Calculated properties

1. Ge2IrLa3Sn3 in P-62m, no. 189: r2SCAN unit cell dimension a 7.729 Å, c 4.378 Å, mass density 8.139 g/cm³, average nearest-neighbor distance ⟨d_NN⟩ 2.980 Å, minimum nearest-neighbour distance 2.842 Å
2. ordered In0.875Ga0.125Se in R3m, no. 160, freestanding sheet, 1 layer: HSE06+D3 calculated lowest direct band-gap energy E_dir 2.418 eV
3. tantalum triselenide (TaSe3) in P21/m, no. 11: TM D(E) averaged from about 0.4 eV below to about 0.4 eV above E_F 0.189 states/eV per atom
4. LiLa2MoO6 in P21/c: HSE06 unit cell dimension a 5.551 Å, b lattice parameter 5.735 Å, c 9.702 Å [expt.: a = 5.594, b = 5.692 Å (299.7 K, neutron powder diffraction, on the paper's own axes)]
5. CuNaS in P63/mmc, no. 194, Na_Cu[0], 24-atom cell, from the pure elements: r2SCAN defect formation energy -0.11 eV
6. Mg2SSe in I-42d, (110) surface, 6.1 Å film: HSE06 electron affinity 2.83 eV
7. Mg4Sr (001) in I4/m, no. 87, 10.6 Å film: HSE06 (remark: doubtful: it includes the strain energy of another functional's geometry) E_surf 0.57 J/m2
8. Ta3Si in I-4: r²SCAN+SOC (remark: doubtful: it includes the strain energy of another functional's geometry) E_f -0.47 eV/atom [expt.: Ta3Si (P42/n): formation enthalpy = -154 kJ/mol (298 K)]
9. Sr2PdNi3Ge4 in C222: HSE06 D(E) averaged from about 0.4 eV below to about 0.4 eV above E_F 0.407 states/eV per atom
10. Au3InSb2 (100) in I4/mmm, no. 139, 7.9 Å film: HSE06 electron work function 4.66 eV
11. CaGd2O4 in Fd-3m, no. 227, N_O, 1 in 16: PBEsol (remark: doubtful) M_tot per cell 55 μ_B, max. atomic spin moment m_s 6.852 μ_B
12. chalcopyrite CdSb2Si (110), 6.7 Å film: HSE06 electron affinity 4.59 eV